r2SCAN+U gives monoclinic YBiFe$_6$(BO$_3$)$_8$ (#3) an energy of formation of -2.33 eV per atom.
r2SCAN+rVV10 gives tetragonal LiSc$_4$O$_5$ (#87) an energy of formation of -3.24 eV per atom.
r2SCAN+rVV10 predicts that Sr2YSbO6 (P21/c) has an energy of formation of -3.01 eV per atom.
r2SCAN meta-GGA predicts that distorted 1T-NbTe$_2$ has an energy of formation of -0.54 eV per atom.
r2SCAN+rVV10 gives TcSn₇Ag₁₆Se₁₆S₈ (Pm) an energy of formation of -0.24 eV per atom.
r2SCAN+rVV10 gives monoclinic B$_2$Te$_3$ (#9) (spin-paired calculation) an energy of formation of 0.28 eV per atom.
HSE06 hybrid DFT gives cubic Gd$_2$Zr$_2$O$_7$ (#227) an energy of formation of -3.60 eV per atom.
r2SCAN+rVV10 gives orthorhombic CaZn$_4$O$_5$ (#36) an energy of formation of -1.93 eV per atom.
r2SCAN meta-GGA predicts that orthorhombic AgTaP$_2$O$_6$(P$_2$O$_7$) (#19) has an energy of formation of -2.29 eV per atom.
HSE06 hybrid DFT predicts that SnMo5O8 (P21/c) has an energy of formation of -1.63 eV per atom.
DFT-LDA gives trigonal HfZr$_2$C$_3$ (#164) an energy of formation of -0.96 eV per atom.
r2SCAN+rVV10 gives BaCa2I6 (P-31m) an energy of formation of -1.88 eV per atom.
HSEsol predicts that Tl24HgZn7Cl40 (I-4m2) has an energy of formation of -1.12 eV per atom.
r2SCAN meta-GGA gives hexagonal Ba$_3$MgTa$_2$O$_9$ (#194) an energy of formation of -3.28 eV per atom.
r2SCAN meta-GGA gives Zr6CuBi2 (P-62m) an energy of formation of -0.37 eV per atom.
r2SCAN meta-GGA predicts that trigonal Mo$_8$Ru$_{56}$O (#156) (spin-paired calculation) has an energy of formation of -0.02 eV per atom.
r2SCAN meta-GGA predicts that orthorhombic HfNb$_8$B$_{12}$ (#71) has an energy of formation of -0.87 eV per atom.
r2SCAN+U predicts that orthorhombic K$_2$MoF$_5$ (#19) has an energy of formation of -2.98 eV per atom.
r2SCANh gives KMgBO3 (P213) an energy of formation of -2.65 eV per atom.
r2SCAN meta-GGA predicts that tetragonal Li$_2$NiSn$_2$ (#141) has an energy of formation of -0.34 eV per atom.
r2SCAN meta-GGA gives hexagonal Ca$_2$Pt$_8$Si (#187) an energy of formation of -0.74 eV per atom.
r2SCAN meta-GGA gives monoclinic Ru$_2$Ir$_3$ (#15) an energy of formation of -0.03 eV per atom.
r2SCAN meta-GGA predicts that C54-TiSi$_2$ has an energy of formation of -0.52 eV per atom. In the lab, it shows a formation enthalpy of -171 kJ/mol, or -0.591 eV/atom (solute-solvent drop calorimetry).
r2SCAN meta-GGA predicts that MgHfO3 (R3c) has an energy of formation of -3.44 eV per atom.
rev-vdW-DF2 predicts that monoclinic YCCl (#12) has an energy of formation of -1.42 eV per atom.
r2SCAN meta-GGA gives orthorhombic Ag$_7$CuCr$_8$Hf$_8$S$_{32}$ (#42) an energy of formation of -1.20 eV per atom.
r2SCAN meta-GGA predicts that rhombohedral Ta$_4$C$_2$N (#166) has an energy of formation of -0.82 eV per atom.
r2SCAN+rVV10 gives L10 TiGa (#123) an energy of formation of -0.55 eV per atom.
r2SCAN meta-GGA predicts that triclinic La$_{17}$Sn$_6$ReO$_{36}$ (#1) has an energy of formation of -3.01 eV per atom.
r2SCAN meta-GGA predicts that tetragonal ordered Hg$_{0.4}$Cd$_{0.4}$Zn$_{0.2}$Se (#119) has an energy of formation of -0.56 eV per atom.
r2SCAN meta-GGA gives hexagonal LuAlO$_3$ (#185) an energy of formation of -3.56 eV per atom.
r2SCAN+rVV10 gives Zn2GeSiP4 (I-4) an energy of formation of -0.34 eV per atom.